First-principles data

Crystal, Symmetry, System, experiment, Method, Remark, Result
Sc3S2, R-3m, +6.75% shear strain between [11-20] and [0001], -, r2SCAN, -, mean nearest-neighbour (NN) spacing 2.532 Å; shortest S–neighbor distance in the first coordination shell 2.530 Å; maximum distance from S to its first-shell neighbors 2.645 Å
tetragonal Al1 Cd1 In1 Se4, "I-4, No. 82", on the lattice of MgInAlSe4, -, mTASK, -, calculated lowest direct band-gap energy E_dir 2.964 eV
Nb3Co2Cu, P-3m1, "+2% uniaxial strain along [11-20], other dimensions held", -, MACE-MPA-0 (machine-learned potential), without LO-TO splitting, highest-frequency Γ mode without LO–TO splitting 242 cm^-1
scheelite-type CaMoO4, I41/a, "+3% uniaxial strain along [110], other dimensions held", unstrained CaMoO4 (I41/a): highest zone-centre phonon = 879 cm⁻¹ (spontaneous Raman), PBEsol, without LO-TO splitting, highest-frequency Γ mode without LO–TO splitting 872 cm^-1